Computed values

formula & space group & method & average volume per atom [Å³/atom] & experiment \\
\hline
GeSb2Te4 & R3m & rev-vdW-DF2 & 31.2 & - \\
Bi4S4BrCl3 & Pm & PET-MAD-S 1.6+D3(BJ) (machine-learned potential) & 26.2 & - \\
Hf$_{3}$SiO$_{8}$ & Immm, No. 71 & DFT (r2SCAN) & 11.2 & - \\
Na3As-type Na$_{3}$P & - & DFT (LDA) & 21.9 & volume = 23.32 Å³/atom (165 K, diffraction) \\
2H delafossite CuInO$_{2}$ & - & DFT-PBE & 14.2 & CuInO2 (R-3m): volume = 13.60 Å³/atom (diffraction) \\
AlAs & - & GFN1-xTB (tight binding) & 21.7 & volume = 22.67 Å³/atom (diffraction) \\
In$_{2}$Ga$_{2}$SSe$_{3}$ & Cm, No. 8 & PBE+D3(BJ) & 26.0 & - \\
orthorhombic NiGe & Pnma & MACE-MPA-0 (machine-learned potential) & 13.7 & volume = 13.40 Å³/atom (diffraction) \\
Sn$_{5}$SiGe$_{6}$ & P31m, No. 157 & GFN1-xTB (tight binding) & 27.2 & - \\
CdHgSeTe & P3m1, No. 156 & Stillinger-Weber (force field) & 30.7 & - \\
rock-salt SnSe & - & DFT-PBE & 27.8 & volume = 27.27 Å³/atom (diffraction) \\
Sr$_{3}$TaNb$_{2}$O$_{9}$ & P$\bar{3}$m1, No. 164 & r2SCAN+rVV10 & 13.1 & - \\
B3 MgO & - & PET-MAD-S 1.6 (machine-learned potential) & 11.9 & MgO (Fm-3m): volume = 9.44 Å³/atom (diffraction) \\
Sc$_{5}$AlN$_{6}$ & C2/m, No. 12 & PET-MAD-S 1.6 (machine-learned potential) & 10.8 & - \\
Si7C & P-43m & DFT-PBEsol & 17.2 & - \\
Ir$_{2}$RhAl$_{3}$ & P$\bar{3}$m1, No. 164 & MACE-MPA-0 (machine-learned potential) & 13.6 & - \\
In$_{2}$Ga$_{2}$Se$_{3}$Te & Fmm2, No. 42 & MACE-MPA-0 (machine-learned potential) & 28.4 & - \\
α-quartz GeO$_{2}$ & - & DFT (r2SCAN) & 13.6 & volume = 13.53 Å³/atom (diffraction) \\
Ba$_{4}$SnPbO$_{8}$ & Cmmm, No. 65 & r2SCAN+D3(BJ) & 17.0 & - \\
Hf$_{2}$Si & I4/mcm, No. 140 & DFT (LDA) & 17.8 & - \\
wurtzite GaP & - & SevenNet-0 (machine-learned potential) & 20.9 & GaP (F-43m): volume = 20.24 Å³/atom (diffraction) \\
MgAl3 & P63/mmc & DFT (LDA) & 17.1 & - \\
MgCdIn$_{4}$O$_{8}$ & F$\bar{4}$3m, No. 216 & SevenNet-0+D3(BJ) (machine-learned potential) & 13.7 & - \\
Zn$_{5}$S$_{2}$Se$_{2}$Te & R3m, No. 160 & Stillinger-Weber (force field) & 22.9 & - \\